HSEsol predicts that Mg2CdZn2Se5 [Imm2] has a calculated smallest direct gap of 2.323 eV.
DFT (LDA) gives MgB2SnO6 [R-3] (on the lattice of MgB2TiO6) a calculated smallest direct gap of 4.516 eV.
PBE0 gives ordered Ba$_{0.5}$Sr$_{0.5}$Hf$_{0.5}$Ti$_{0.5}$O$_3$ [Pmm2] a calculated smallest direct gap of 4.976 eV.
rSCAN predicts that germanium carbide (GeC) [R$\bar{3}$m] (using the SiC cell parameters) has a calculated smallest direct gap of 2.400 eV.
GW (G0W0@PBE) gives β-zinc pyrovanadate [C2/m] ([100] axis strained by -3.6%, remaining dimensions unchanged) a calculated smallest direct gap of 3.762 eV.
hybrid DFT (HSE06) gives ordered Zr$_{0.25}$Ti$_{0.75}$O$_2$ [P2/m] a calculated smallest direct gap of 3.667 eV.
revPBE gives β-cuprous chloride ([1$\bar{1}$00] axis strained uniaxially by -1.6%) a calculated smallest direct gap of 0.974 eV. As measured, unstrained CuCl (zincblende, F-43m) has a band gap of 3.4 eV.
HSE06@PBE gives NaZnP [P4/nmm] (+3% uniaxial strain along [001]) a calculated smallest direct gap of 1.784 eV.
HSE06@PBE predicts that a sheet of Bi2Te3 (+1% uniaxial strain along a shortest lattice vector) has a calculated smallest direct gap of 1.805 eV.
AM05 gives MgZn$_2$O$_3$ [P3m1] (under an applied pressure of 6 GPa) a calculated smallest direct gap of 1.342 eV. Measurements on MgZn2O3 (alloy, P63mc) find a band gap of 3.99 eV (film, optical transmission).
PBE0 predicts that ordered Ge$_{0.875}$Si$_{0.125}$ [P3m1] has a calculated smallest direct gap of 1.218 eV.
HSE06@PBE predicts that ordered Zr$_{0.5}$Hf$_{0.5}$Se$_2$ [P$\bar{4}$m2] has a calculated smallest direct gap of 1.203 eV.